Experiment gives GeO2 (P42/mnm) a volume of 9.22 Å³/atom (diffraction). According to DFT-r2SCAN, cristobalite-type germanium dioxide [P4<sub>1</sub>2<sub>1</sub>2, tetragonal] has a V/N of 14.7 Å³/atom. According to DFT-PBEsol, a neutral vacant aluminum site (site 1 of 2) in Al1 Ga1 In1 Sb3 [P1, triclinic] (24-atom host supercell) has an average outward displacement of the defect's nearest neighbors of -0.316 Å and a maximum host-atom displacement Δr<sub>max</sub> of 0.442 Å. At the r2SCAN+D3(BJ) level, ordered WS<sub>0.5</sub>Se<sub>1.5</sub> [C2/m, monoclinic] shows a unit-cell parameter a of 26.43 Å, a b-axis length of 3.266 Å, a unit-cell parameter c of 5.652 Å, a theoretical density of 8.855 g/cm^3, a ⟨d<sub>NN</sub>⟩ of 2.466 Å and a conventional unit cell angle β of 101.9 degrees. According to DFT-PBEsol, the (010) surface of Mg3NiC4 [Immm] (6.5 Å film) has an E<sub>vac</sub> − E<sub>F</sub> of 4.08 eV. At the LDA (VWN) level, a freestanding sheet of tantalum disulfide [R-3m, rhombohedral] (layer count 3) shows a DOS at E<sub>F</sub> of 0.507 states/eV per atom. In experiments on NbC (Fm-3m), the volume is 11.16 Å³/atom (diffraction). At the DFT-PBE level, NbC [F-43m] shows a V/N of 14.1 Å³/atom. According to DFT-PBEsol, silver on the titanium site in Ge2 Nb1 Ti1 [Amm2, orthorhombic] (x_Ag = 25%) has a unit-cell parameter a of 8.154 Å, a b-axis length of 2.957 Å, a unit-cell parameter c of 5.448 Å, an avg. dopant–NN distance (12 neighbors) of 2.877 Å and a relative change in volume per atom of 1.455 %. According to PET-OMat-S (machine-learned potential), a neutral vacant nitrogen site (next to 3 Mo and 3 Ti) in Mo3 N4 Ti1 [P-6m2, hexagonal] (32-atom simulation cell, with respect to the elemental phases) has a defect formation energy of 3.05 eV. At the PW91 level, a freestanding sheet of CdI2-type magnesium iodide [P-3m1, trigonal] (layer count 4) (remark: doubtful: the result may have an error that comes from the set-up or the analysis) shows a CBM effective mass of 0.41 mₑ. At the PW91 level, a C1 Ti2 Zr1(11-20) slab [P6<sub>3</sub>/mmc, hexagonal] (7.6-Å-thick slab) shows an E<sub>vac</sub> − E<sub>F</sub> of 2.78 eV. At the DFT (LDA) level, a freestanding sheet of Br2 Co1 Cr1 S2 [Pmm2, orthorhombic] (layer count 2) shows an E<sub>vac</sub> − E<sub>F</sub> of 5.81 eV. According to DFT-PBEsol, fluorine on the oxygen site in Cs1 Cu1 O1 [Cmcm, orthorhombic] (x_F = 12.5%) has a net spin magnetic moment per cell of 1 Bohr magnetons and a largest atomic spin magnetic moment of 0.136 Bohr magnetons. Experimentally, InSe (R3m) has a formation enthalpy of -118 kJ/mol, or -0.611 eV per atom (at 298 K). According to rSCAN, ε-InSe [P-6m2] (remark: doubtful: it includes the strain energy of another functional's geometry) has a formation enthalpy of -0.67 eV atom⁻¹. According to r2SCAN+D4, a neutral Ga-on-Sb antisite in CuAu-ordered InGaSb2 [P-4m2] (32-atom cell, from the pure elements) (remark: doubtful: it includes the strain energy of another functional's geometry) has a defect formation energy of 1.56 eV. At the DFT-PBE level, a (001) slab of Cd1 In2 (slab thickness ca. 8 Å, Miller indices {111} in the underlying cubic lattice, Sn substitution at the outermost In positions) shows an E<sub>vac</sub> − E<sub>F</sub> of 4.05 eV. At the DFT-PBEsol level, silicon on the gallium site in Ba1 Ga2 H2 [P-3m1, trigonal] (1-in-12 replacement) shows a density of states N(E) averaged over approximately E<sub>F</sub> ± 0.4 eV of 0.112 states/eV per atom. At the DFT (LDA) level, AgSnSe2 [R-3m] shows a density of states N(E) averaged over approximately E<sub>F</sub> ± 0.4 eV of 0.238 states/eV per atom. According to r2SCAN+D4, Al6 C1 In3 N8 [P1, triclinic] (middle pair) (remark: doubtful: it includes the strain energy of another functional's geometry) has a pair interaction energy E<sub>int</sub> (negative values indicate attraction) of -0.226 eV. When BaZrO3 (Pm-3m) is measured, the volume is 14.73 Å³/atom (diffraction). At the DFT-PBEsol level, cubic barium zirconate shows a V/N of 14.9 Å³/atom. According to PET-OMAD-S (machine-learned potential), In1 N4 Sc1 Y2 [R-3m, rhombohedral] (remark: without LO-TO splitting) has a highest optical phonon frequency at Γ of 591 1/cm. According to PET-OMat-S (machine-learned potential), ordered WGe<sub>0.5</sub>Si<sub>1.5</sub> [Amm2, orthorhombic] has a V/N of 14.1 Å³/atom. According to PW91, a Cd1 Pb2 S2 Se1(10-10) slab [P-3m1, trigonal] (3.6-Å-thick slab) has a valence band maximum below the vacuum level of 4.49 eV. According to DFT-PBE, an ordered Hf<sub>0.5</sub>Ti<sub>0.5</sub>O<sub>2</sub>(0 1 0) slab [Pc, monoclinic] (5.0-Å-thick slab) has a γ<sub>surf</sub> of 0.68 J/m². According to DFT-r2SCAN, a C54 titanium digermanide(0 1 0) slab (10.8-Å-thick slab) has an E<sub>vac</sub> − E<sub>F</sub> of 4.65 eV.